Crystal  Space group  System  experiment  Method  Enthalpy of formation [eV atom⁻¹]
Th5Co2Pd13  C2/m  -  -  DFT (r2SCAN)  -0.77
Sc$_2$Nb$_3$V$_2$Mn$_8$  I-4  -  -  DFT (r2SCAN)  -0.04
CaFe$_3$O$_4$  I-42m  -  -  DFT (r2SCAN)  -1.74
Hf2TiN  Immm  -  -  DFT (r2SCAN)  -1.02
TbTiTaN$_4$  P2$_1$/c  -  -  DFT (r2SCAN)  -1.64
Fe$_4$Be$_{21}$B$_3$  R-3m  -  -  DFT (r2SCAN)  -0.09
ditungsten trinitride (W$_2$N$_3$)  P6$_3$22  -  -  DFT (r2SCAN)  -0.56
In$_3$N  P3m1  -  -  DFT (r2SCAN)  0.04
Ta$_4$CuC  P2/m  -  -  DFT (r2SCAN)  -0.29
BaCu$_4$O$_5$  C2/m  -  -  DFT (r2SCAN)  -1.17
Y2NF3  P2/c  -  -  DFT (r2SCAN)  -3.57
Zn$_3$O$_2$Te  Pm  -  -  r²SCAN+rVV10  -1.23
CoGaAl  I4/mmm  -  -  DFT (r2SCAN)  -0.23
Fe$_3$CoB$_3$  Cmcm  -  -  DFT (r2SCAN)  -0.23
GaTe2O4F3  C2/c  -  -  HSE06+D3  -1.65
Mg3MnO4  R-3m  -  -  DFT (r2SCAN)  -2.69
NaMn$_6$N$_9$  P-62m  -  -  DFT (r2SCAN)  -0.10
CaAl$_3$P$_3$  P6$_3$mc  -  -  DFT (r2SCAN)  -0.83
CoMoF$_7$  Imma  -  -  HSE06+D3  -2.48
PdGa$_2$Te$_4$  I4/m  no spin  -  r²SCAN+rVV10  -0.35
ScInHfS$_5$  P-1  -  -  r²SCAN+rVV10  -1.59
Hf3TaSb4  R3  -  -  DFT (r2SCAN)  -0.46
Cu$_5$Ga$_3$  Pmm2  -  -  DFT (PBEsol)  -0.10
ScAu  Pm-3m  -  formation enthalpy -152 kJ/mol  DFT (r2SCAN)  -0.86
Fe$_5$Si  P-3m1  -  -  DFT (r2SCAN)  -0.16
BaLaMnF$_7$  P2$_1$/c  -  -  hybrid DFT (HSE06)  -3.81
Lu$_4$FeCo$_3$C$_4$  P-4m2  -  -  DFT (r2SCAN)  -0.37
CoRuO3  C2/m  -  -  r²SCAN+U  -0.98
CSb$_3$  C2/m  -  -  r²SCAN+rVV10  0.47
titanium dioxide (TiO$_2$)  Fd-3m  no spin  TiO2 (phase not stated): formation enthalpy -944.7 kJ/mol (298 K)  r²SCAN+U  -3.15
InGeSi  C2/m  -  -  DFT (r2SCAN)  0.02
Tl$_2$SiTeO$_6$  P-31c  -  -  r²SCAN+rVV10  -1.62